Compound  Space group  Case  experimental value  Method  Remark  Result
Ti2CuAl8  P4/mmm  -  -  SCAN  doubtful: it includes the strain energy of another functional's geometry  formation energy -0.3 eV per atom
RbCl2F  P4/mmm  +1% uniaxial strain along [100]  -  DFT-HSE06  -  lowest optical phonon at the zone centre (negative if imaginary) 57.73 cm⁻¹
C4 Mo2 Nb1 V1  Cmmm  -  -  r2SCAN+SOC  doubtful: it includes the strain energy of another functional's geometry  formation energy -0.3 eV per atom
SrTiF5  C2/c  -  -  optPBE-vdW  -  largest spin moment on one atom 0.897 μB
Co1 Mn1 Ni1 Pt1  Pmmm  (001) in-plane biaxial strain of -1.5%  -  optB86b-vdW  -  net magnetic moment 1.1 μB per atom
CoRh2Pt  I-4m2  -  -  rMS-RPBEl  doubtful: it includes the strain energy of another functional's geometry  formation energy 0.0 eV per atom
marcasite-type RuAs2  Pnnm  +3% uniaxial strain along [001]  unstrained RuAs2 (Pnnm): band gap 0.69 eV (powder, temperature-dependent resistivity)  PBE0  doubtful: the k-points may have missed a band edge, or a crossing of bands  calculated band gap 1.7 eV
Al2PAs  R-3m  +1.6% biaxial strain in the (0001) plane  -  PET-OMat-S (machine-learned potential)  without LO-TO splitting  highest zone-center phonon frequency 319 cm⁻¹
La4 O9 Y2  P3m1  -  -  DFT-PBEsol  -  bulk modulus 130 GPa
ZrSi2  Cmcm  -1.5% uniaxial strain along [100]  unstrained ZrSi2 (Cmcm): band gap 0 eV (metallic, no gap)  WC  -  calculated band gap 0.0 eV
Br5 Ca1 Cl1 Sb1 Tl1  P1  -  -  DFT (LDA)  doubtful  mean electron effective mass 0.80 electron masses
Cu1 La1 O2  P63/mmc  biaxially strained by +1% in the (0001) plane, cell otherwise fixed  -  SCAN  -  calculated smallest direct gap 2.813 eV
RbRhTe2  R-3m  -  -  DFT (LDA)  -  hole mass (harmonic mean over directions) 0.567 m_e
ordered Sn0.5Ge0.25Si0.25  C2  -  -  PET-OMat-S (machine-learned potential)  -  elastic Debye temperature 274.5 K
Al1 Cd1 Sb1 Te1  R3m  -  -  DFT-PBEsol  -  bulk modulus 47 GPa
Pt2Ge2TeS  P21  at 20 GPa  -  DFT-PBEsol  without LO-TO splitting  highest zone-center phonon frequency 357 cm⁻¹